Calculated properties

PBEsol+D3(BJ) predicts that MgS3Si [R-3, no. 148] has a calculated min. direct gap of 1.814 eV.

r²SCAN predicts that S7TaY3 [Cmcm, no. 63] has a calculated min. direct gap of 1.103 eV.

B1WC predicts that GaPtV [F-43m, no. 216] (on the lattice of TaPtGa) has a calculated min. direct gap of 1.178 eV.

evGW0@r2SCAN predicts that Cs2HfNa2Te4 [C222, no. 21] has a calculated min. direct gap of 3.962 eV.

DD-PBE0 gives Tl2CdPbBr6 [R3] (on the lattice of Tl2SrPbBr6) a calculated min. direct gap of 4.026 eV.

HSE06 gives Al2GaP3 [R3, no. 146] a calculated min. direct gap of 2.706 eV.

PBEsol gives SSeTe4Zn6 [I222, no. 23] (-0.8% biaxial strain in the (010) plane) a calculated min. direct gap of 0.417 eV.

HSE12s predicts that HfZrS4 [C2/m] (-4.5% uniaxial strain along [010]) has a calculated min. direct gap of 1.311 eV.

RS-DDH+SOC predicts that ordered BaTe0.25Se0.75 [R-3m, no. 166] has a calculated min. direct gap of 3.034 eV.

GLLB-SC predicts that Ca2BN2Br [R-3m] (on the lattice of Ca2BN2Cl) has a calculated min. direct gap of 6.164 eV.

LAK gives β-CSi (+2.25% shear strain between [110] and [001]) a calculated min. direct gap of 5.373 eV. When unstrained CSi (cubic, F-43m) is measured, the smallest direct gap is 6.0 eV (300 K).

evGW0@r2SCAN gives tetragonal PbTiO3 [P4mm] (-1% uniaxial strain along [100]) a calculated min. direct gap of 3.981 eV.

evGW@r2SCAN predicts that Br3CaPZn2 [Pm, no. 6] has a calculated min. direct gap of 3.918 eV.

PBEsol predicts that RbRhSe2 [R3m] (on the lattice of RbRhS2) has a calculated min. direct gap of 0.979 eV.

r2SCAN+rVV10+SOC gives hexagonal WSi2 [P6222] (+1% uniaxial strain along [1-100], other dimensions held) (remark: doubtful: the gap is so narrow that the bands may be crossed or inverted) a calculated min. direct gap of 0.761 eV.

PBE0-1/3 gives Cu3KO2 [P-3m1, no. 164] a calculated min. direct gap of 4.208 eV.

r2SCAN+D3(BJ)-ATM predicts that Ga2Mg3O6 [R3m, no. 160] has a calculated min. direct gap of 3.353 eV.

GW (G0W0@r2SCAN) predicts that SnPb3F4Br4 [Cm] (-1.6% uniaxial strain along [010]) has a calculated min. direct gap of 3.736 eV.

r²SCAN gives Ag2Ga2GeO6 [C2/m, no. 12] (at 9 GPa) a calculated min. direct gap of 1.648 eV.

GLLB-SC gives ordered Mg0.75Zn0.25O [Cmmm, no. 65] (+2.4% biaxial strain in the (001) plane) a calculated min. direct gap of 5.777 eV.

GW (G0W0@r2SCAN) predicts that Ga5InP7Sc [R3m, no. 160] has a calculated min. direct gap of 2.168 eV.

B3LYP gives tetragonal GeO2 (+2.25% shear strain between [001] and [110]) a calculated min. direct gap of 3.647 eV, an elastic strain energy of 2.241 meV/atom and a shear stress τ of 3.305 GPa. Experiment gives unstrained GeO2 (rutile, P42/mnm) a band gap of 4.68 eV.

rev-vdW-DF2 gives monoclinic AlNbO4 (+3% uniaxial strain along [010], other dimensions held) a calculated min. direct gap of 3.712 eV.

CAM-B3LYP+SOC gives O5Sb2 [Fdd2, no. 43] (+1% biaxial strain in the (001) plane) a calculated min. direct gap of 5.657 eV.

HSE06 gives GaInN3Sc [P3m1, no. 156] (+0.75% uniaxial strain along [0001]) a calculated min. direct gap of 2.815 eV.

r2SCANh predicts that ordered Si0.5Ge0.5 [Fmmm, no. 69] (-1.5% biaxial strain in the (001) plane, other dimensions held) has a calculated min. direct gap of 0.782 eV.

WC predicts that MgTe [P3m1, no. 156] has a calculated min. direct gap of 2.326 eV. When MgTe (F-43m) is measured, the band gap is 3.5 eV (quoted in the Experimental column of Table 1).

evGW0@r2SCAN gives CsBr3 [P-1] a calculated min. direct gap of 4.623 eV.

HSE06 gives AlAs2B2P [Imm2, no. 44] (+2% uniaxial strain along [010], other dimensions held) a calculated min. direct gap of 1.981 eV.

r2SCAN+D4 gives ordered Cd0.5Hg0.5S [I-42d, no. 122] (+1.5% biaxial strain in the (100) plane, other dimensions held) a calculated min. direct gap of 0.553 eV.

optB88-vdW predicts that ordered Cd0.6Zn0.4Te [R3m, no. 160] has a calculated min. direct gap of 0.586 eV. When Cd0.6Zn0.4Te (alloy, F-43m) is measured, the band gap is 1.84 eV (film, 4.5 K, exciton photoluminescence plus binding energy).

HSE06 gives GePbPt2Ti2 [R3m, no. 160] a calculated min. direct gap of 1.533 eV.